Simulation summary

* ZrTe2 [P-3m1]: PBE+D3(BJ) cell volume per atom 28 Å³ per atom
* rock-salt KCl, at 8 GPa: PW91 (remark: without LO-TO splitting) maximum zone-center phonon frequency (no LO-TO splitting) 221 cm-1; vs experiment: KCl (Fm-3m) at ambient pressure: highest zone-centre phonon 145.4 cm⁻¹
* trigonal Co1 Ni1 Sn1 [P3m1, no. 156]: DFT (LDA) density of electronic states g(E) within roughly 0.2 eV on either side of the Fermi level 0.922 states/eV per atom, spin polarization ratio near the Fermi energy -4.19 %, maximum local spin moment 0.060 μB
* monoclinic Ni3 Pt1 Si2 Ti2 [Pm, no. 6], +2.4% uniaxial strain along [001]: DFT-PBE cell volume per atom 13 Å³ per atom
* orthorhombic K1 La1 O6 Ti2 [Pmm2, no. 25]: DFT-PBE lowest optical phonon frequency at Γ (imaginary shown as negative) 70.71 cm-1, ε∞ (isotropic average) 6.055, mean long-wavelength refractive index 2.461
* hexagonal Cu2 Ni1 Se3 [P-6m2, no. 187], at 6 GPa: DFT (r2SCAN) maximum local spin moment 0.636 μB
* SnO2 [P3221]: PBE0 theoretical min. direct gap 4.135 eV; vs experiment: SnO2 (P42/mnm): band gap 3.7 eV (n-type)
* hexagonal N2 Nb1 Zr1 [P-6m2, no. 187], -1.5% biaxial strain in the (0001) plane: DFT (r2SCAN) theoretical band gap 0.0 eV
* rhombohedral Mo2 N5 Ti3 [R-3m, no. 166]: PET-OMat-S (machine-learned potential) E_form -1.1 eV/atom
* sinoite (Si2N2O), -2% biaxial strain in the (001) plane: DFT-PBEsol d_max from O to its first coordination shell 1.626 Å, εzz (z normal to the (001) plane) 0.367 %
* SnPtS4 [C2/m]: optB88-vdW electron band mass 0.42 m₀
* ZrO2 [P42/nmc], +1.5% shear strain between [001] and [100]: DFT-PBE strain energy Es 0.091 meV atom⁻¹, shear stress 0.184 GPa